spinel Er₂MgSe₄ by r²SCAN+rVV10 → formation energy -1.98 eV/atom
triclinic B₇CuF₃₂Ga₈(2̄11) (space group P1) by r2SCAN meta-GGA → surface energy 0.07 J/m2
orthorhombic Fe₅GePt₆(011) (space group Immm) by r2SCAN meta-GGA → surface energy 1.73 J/m2
AlVO3 (space group R-3) by HSE06, of the electrons alone, at long wavelengths → refractive index 2.043, birefringence 0.099
orthorhombic N₃VZn₂ (space group Cmc2₁) by the study of doping limits (r²SCAN+rVV10, against HSE06's band edges) → n-type doping limit below the conduction-band bottom -0.41 eV, p-type doping limit above the valence-band top 1.00 eV, lower doping limit -0.41 eV
rhombohedral KNi₄Sb₂ (space group R3̄m) by r2SCAN meta-GGA → bulk modulus 63 GPa
orthorhombic AlGa₂N₃ (space group Cmc2₁) by HSE06 hybrid DFT → theoretical least direct gap 4.02 eV, theoretical band gap with spin-orbit coupling 4.01 eV [lab value: AlGa2N3 (alloy, P63mc): band gap = 4.09 eV (film, photoluminescence peak)]
monoclinic LaOSr (space group C2/m) by r²SCAN+rVV10 → density 3.59 g/cm³, energy above competing phases 55 meV/atom, cohesive energy 5.04 eV/atom, states at Fermi level 0.44 per eV per atom
orthorhombic As₄Sc₅Te(001) (space group Immm) by DFT-LDA → surface energy 0.92 J/m2
Zr2GeN (space group P63/mmc), interstitial Mn by r2SCAN meta-GGA → volume that one added Mn atom takes up 11.9 Å³, change of the cell's net moment with one Mn atom added 1.54 μB
orthorhombic Ba₂O₅Y₂ (space group Ima2) by r2SCAN meta-GGA → magnetic moment 0.00 μB/atom
orthorhombic ScSi₃ (space group Cmcm), He interstitial (Heᵢ) by r2SCAN meta-GGA → binding energy of one added He atom -2.13 eV, volume that one added He atom takes up 11.9 Å³, change of the cell's net moment with one He atom added 0.00 μB